SevenNet-0 (machine-learned potential) predicts that monoclinic Na2PbGe2Te4 (space group C2/m, no. 12) has a B0 of 24 GPa. HSE06+D3(BJ) gives triclinic C4H5N3O5 (space group P-1, no. 2) (-1.2% (001) biaxial strain) an average volume per atom of 9.8 Å³/atom. Experimentally, unstrained C4H5N3O5 (P-1) has a volume of 9.84 Å³/atom (170 K, diffraction). HSE06 predicts that rhombohedral Au3VSSe3 (space group R3m, no. 160) has an E_f of -0.32 eV atom⁻¹. PBEsol gives rhombohedral K2NaYCl6 (space group R-3, no. 148) (+1.5% (0001) biaxial strain) a median energy of optical excitations of 9.170 eV, a strain energy per atom of 0.837 meV per atom and a direction-averaged in-plane stress σip (positive for tension) of 0.532 GPa.